DFT results

At the PBEsol+SOC level, Co3Si (Pm-3m) (no spin) shows a density of states within about 0.4 eV of the Fermi energy of 1.555 states/eV per atom and an energy relative to the ferromagnetically initialized state of 4.40 meV per Co atom.
According to MACE-MPA-0 (machine-learned potential), Co4PtNi3 (C2/m) has a bulk elastic modulus of 208 GPa.
At the MACE-MPA-0 (machine-learned potential) level, Pt8Zr (I4/mmm) shows a Hill-averaged shear modulus G_H of 74.17 GPa, a Young's modulus (Voigt–Reuss–Hill average) of 201.7 GPa, a C11 of 350.2 GPa, a C12 of 167.9 GPa, a C13 of 204.7 GPa and a C33 of 305.8 GPa.
According to Stillinger-Weber (force field), Cd4ZnSe3STe (C2) (C2 order with 50% unlike pairs) has an atomic volume of 27 Å³ per atom.
According to SevenNet-0 (machine-learned potential), Cd5Zn2Se7 (R3m) has an atomic volume of 28 Å³ per atom.
At the N12 level, ZrMo3S7Te (P3m1) (remark: doubtful: it includes the strain energy of another functional's geometry) shows a ΔH_f of -0.8 eV atom⁻¹.
At the HSE12s level, IrSn2 (Fm-3m) shows a density of states within about 0.2 eV of the Fermi energy of 0.355 states/eV per atom and a mean Fermi velocity ⟨v_F⟩ of 8.816 10⁵ m/s.
According to DFT (r2SCAN), CdHg3S2Te2 (R3m) (-2% uniaxial strain along [1-100]) has an average Poisson strain of 0.726 %.
At the PET-OMat-S (machine-learned potential) level, Pt3Mn4 (R3) (remark: not the ground state) shows a bulk elastic modulus of 247 GPa.
According to DFT (r2SCAN), ordered YP0.8Sb0.2 (R-3m) has an atomic volume of 24 Å³ per atom.
At the TM level, ZnPt4Ni2Pd2 (Imm2) (remark: doubtful: it includes the strain energy of another functional's geometry) shows a ΔH_f of -0.1 eV atom⁻¹.
At the MACE-MPA-0 (machine-learned potential) level, KAu2P (I-42d) (remark: doubtful) shows a lowest optical phonon frequency at Γ (imaginary shown as negative) of 20.66 cm⁻¹.
At the DFT (LDA) level, C17H22O5S (P1) (at 6 GPa) (remark: doubtful) shows a m_e* of 9.01 m_0.
At the DFT (PBEsol) level, MgZrCoIn (F-43m) shows an atomic volume of 17 Å³ per atom.
At the HISS level, 2H-Si (+0.75% shear strain between [0001] and [1-100]) shows a calculated band gap E_g of 1.2 eV. As measured, unstrained Si (4-layer polytype, P63/mmc) has a band gap of 1.2 eV (optical transmission).
At the DFT (r2SCAN) level, Hf2Ti2PdCu (Cmmm) (-3.6% biaxial strain in the (001) plane) shows a longest Cu–X distance (X = first-shell neighbor) of 3.066 Å and an out-of-plane strain ε_⊥ for the (001) orientation of 4.190 %.
At the DFT (PBEsol) level, Sr2Si3 (Cmcm) (-2.4% biaxial strain in the (001) plane) (remark: doubtful) shows a density of states within about 0.2 eV of the Fermi energy of 0.512 states/eV per atom.
According to DFT (PBEsol), Cr5Ir (P4/mmm) (at 8 GPa) has a lattice parameter a of 2.791 Å, a lattice parameter c of 8.755 Å, a crystal density of 11.01 g/cc, an average nearest-neighbor distance ⟨d_NN⟩ of 2.417 Å, a minimum first-shell distance around Cr of 2.376 Å and a longest Cr–X distance (X = first-shell neighbor) of 2.791 Å.
At the TASK level, PbSbSe2I (C2/m) (at 3 GPa) shows a calculated direct band gap of 1.730 eV.
At the HSE06+D3(BJ) level, CO2 (P42/mnm) shows a calculated direct band gap of 8.788 eV.
At the PBE0@PBE level, ordered Ga0.625Al0.375As (Cm) (at 2 GPa) shows a calculated direct band gap of 2.357 eV.
According to DFT (r2SCAN), Mg2PdCu3 (R-3m) has a density of states within about 0.2 eV of the Fermi energy of 0.293 states/eV per atom.
At the hybrid DFT (HSE06) level, AuCd-type MoPt (-1% uniaxial strain along [100]) shows an atomic volume of 15 Å³ per atom.
At the MACE-MPA-0 (machine-learned potential) level, WTa5Ti2 (P-4m2) shows an atomic volume of 18 Å³ per atom.